First-principles data

Task: estimate the HSE06 result for Ag3Ni in P4/mmm.
Answer: atomic volume 15.8 Å³ per atom

Task: estimate the HSE12s result for V8WMo in P-1.
Answer: calculated energy gap 0.00 eV

Q: What does HSE06 give for Zn2ScMg in Fm-3m?
A: The calculated energy gap is 0.00 eV.

Q: What does PBEsol give for CuAgSrSi2 in I-4m2?
A: The minimum optical phonon frequency ω_min at the Γ point (imaginary modes negative) is 90.50 cm^-1, the e-ph resistivity at 300 K (I ∥ ab) is 12.66 μΩ cm, the c-axis electron-phonon resistivity at 300 K is 8.356 μΩ cm, the EPC constant λ is 0.295 and the electron mean free path at 300 K is 12.80 nm.

Q: What does r2SCAN give for BaMg4Sn2Si in P4/mmm?
A: The electronic DOS in a window of about ±0.2 eV centered on the Fermi energy is 0.155 states/eV per atom.

Q: What does HSE06 give for hexagonal lanthanum oxide in P-3m1 (+2% uniaxial strain along [1-100], other dimensions held)?
A: The calculated min. direct gap is 5.401 eV.
As measured, La2O3 (C-form, Ia-3) has an optical gap of 5.6 eV (film, onset of strong absorption, UV absorption edge).

Task: estimate the PBEsol result for MgAgCl3 in P-31m (+1.2% biaxial strain in the (11-20) plane).
Answer: atomic volume 22.9 Å³ per atom

Task: estimate the PBEsol result for Hf2NbV5S12 in P1 (+2.4% biaxial strain in the (001) plane).
Answer: calculated min. direct gap 0.487 eV

Q: What does r2SCAN give for RuLa2Ca2 in P4/mmm?
A: The heat of formation is -0.14 eV per atom.

Task: estimate the HSE06 result for MoZrC2 in P63/mmc.
Answer: heat of formation -0.62 eV per atom

Q: What does r2SCAN give for SnCdCu2SeSTe2 in Cm?
A: The electronic DOS in a window of about ±0.2 eV centered on the Fermi energy is 0.034 states/eV per atom.

Q: What does vdW-DF-cx give for Ti3PtB4 in Pmmm (remark: doubtful: it includes the strain energy of another functional's geometry)?
A: The heat of formation is -1.04 eV per atom.

Task: estimate the GFN1-xTB (tight binding) result for Al2GaPAs2 in Immm.
Answer: atomic volume 17.4 Å³ per atom

Q: What does r2SCAN give for kyawthuite (SbBiO4) in C2/c?
A: The heat of formation is -1.45 eV per atom.

Q: What does HSE06+D3(BJ) give for 1T-hafnium diselenide (-1.6% uniaxial strain along [11-20])?
A: The calculated min. direct gap is 1.903 eV, the energy relative to the unstrained structure is 2.553 meV atom⁻¹ and the uniaxial stress (tension positive) is -2.141 GPa.
When unstrained HfSe2 (1T, P-3m1) is measured, the smallest direct gap is 2.02 eV (reflectivity).

Task: estimate the GW (G₀W₀@HSE06) result for ZnHg2CdS4 in Cm (-1% uniaxial strain along [100]).
Answer: calculated min. direct gap 1.516 eV